Simulation summary

Compound  Symmetry  System  measured  Method  Result
orthorhombic MgMo3B8  Fmmm  -  -  DFT (r2SCAN)  K_0 279 GPa
Ca2LaMoO5N  P21  -  -  DFT (r2SCAN)  calculated density 5.03 g/cm^3; formation energy with respect to competing phases 52 meV/atom; E_coh 6.00 eV per atom
Nb2O5  P42/m  -  Nb2O5 (phase not stated): formation enthalpy -1905 kJ/mol (298 K)  DFT (r2SCAN)  enthalpy of formation -2.82 eV per atom
tetragonal Y4ThN5  I4/m  -  -  DFT (r2SCAN)  net spin moment 0.00 μB per atom
monoclinic LiCu5As2S8  Pm  -  -  DFT (r2SCAN)  net spin moment 0.00 μB per atom
cubic TcPt3  Pm-3m  -  -  DFT (r2SCAN)  shear modulus G 89 GPa; tensile modulus 239 GPa
monoclinic Sr2LaAlO5  P21/c  -  -  an estimate of Ce³⁺'s light (PBEsol ΔSCF and a learned potential's force constants)  estimated Ce³⁺ Stokes shift 0.22 eV; estimated bandwidth of each component of the Ce³⁺ emission doublet at 300 K 195 meV
trigonal Ti8CdB14Sb  P3m1  -  -  DFT (r2SCAN)  mean atomic volume 10.0 Å^3/atom
double perovskite lanthanum zinc titanate  -  -  band gap 3.9 eV (powder, diffuse reflectance)  hybrid DFT (HSE06)  calculated band gap E_g 4.69 eV
tetragonal Ag15ZnGeP15N32  I-4  -  -  r2SCANh  calculated band gap E_g 3.03 eV
Hf32O15N32  P1  -  -  DFT (r2SCAN)  K_0 225 GPa
ZrSi  Pnma  (410) surface  -  DFT (r2SCAN)  WF 4.12 eV
triclinic Si4O5(PO4)2  P1  -  -  r2SCAN+rVV10  calculated band gap E_g 6.24 eV
DyNbO4  I41/a  -  -  DFT (r2SCAN)  calculated density 7.17 g/cm^3; formation energy with respect to competing phases -111 meV/atom
W2ReAl2  Cmmm  -  -  DFT (r2SCAN)  mean atomic volume 15.0 Å^3/atom
trigonal BaThZn2Si2  P-3m1  -  -  DFT (r2SCAN)  net spin moment 0.00 μB per atom